DFT results

We ran DFT-PBEsol on Ni2Ta (space group I4/mmm) (pressurized to 6 GPa) and found that its density of states within about 0.2 eV of the Fermi level is 0.439 states/eV per atom and its mean Fermi velocity is 4.199 10⁵ m/s.

We ran HSE06@PBE on Pb2CsI5 (space group I4/mcm) and found that its computed band gap is 2.63 eV.

When CsTe2Se6 (space group R-3m) is calculated with MACE-MPA-0 (machine-learned potential) (remark: without LO-TO splitting), the highest zone-center phonon is 194 cm-1.

When Nb2PbBaO6 (space group P4/mmm) is calculated with DFT-PBEsol, the density is 7.814 g/cm³, the mean distance to the nearest neighbour is 2.191 Å, the lattice constant a is 4.051 Å, the lattice constant c is 8.111 Å and the mean distance from the Nb site to its 6 nearest neighbours is 2.026 Å.

We ran PET-OMat-S (machine-learned potential) on NbBSn2 (space group R3m) and found that its elastic constant C11 is 141.0 GPa, its elastic constant C12 is 61.47 GPa, its elastic constant C13 is 41.11 GPa, its elastic constant C33 is 72.85 GPa and its elastic constant C44 is -6.46 GPa.

We ran PBEsol+D3(BJ)-ATM on ordered AlP0.5As0.5 (space group P3m1) and found that its volume is 21.1 Å³/atom.

In experiments on unstrained Cr2Se3 (R-3), the ordered moment is 2.6 μB (for Cr, 6.5 K, quoted from the magnetic structure study of Adachi et al.). When Cr2Se3 (dichromium triselenide) (space group R-3) (uniaxial strain ∥ [0001]: +1.5%) is calculated with DFT-PBEsol, the density of states within about 0.2 eV of the Fermi level is 0.144 states/eV per atom, the largest spin moment on one atom is 2.538 μB, the energy relative to the unstrained cell is 0.801 meV/atom and the uniaxial stress, positive in tension is 0.977 GPa.

When ordered Si0.5Sn0.5 (space group Cm) is calculated with DFT-r2SCAN (remark: doubtful), the density of states within about 0.2 eV of the Fermi level is 0.035 states/eV per atom.

We ran SevenNet-0 (machine-learned potential) on Cr2NbCN2 (space group P3m1) and found that its lowest optical phonon at the zone centre (negative if imaginary) is 10.49 cm⁻¹.

We ran DFT-PBEsol on Cu5In3O4 (space group Cm) (remark: doubtful) and found that its formation energy is -0.46 eV/atom.

When CoSb6Te2 (space group P-62m) (at 4 GPa) is calculated with rVV10, the volume is 26.3 Å³/atom.

We ran DFT-PBEsol on ordered Sc0.4In0.4Al0.1Ga0.1N (space group Pm) and found that its formation energy is -0.84 eV/atom.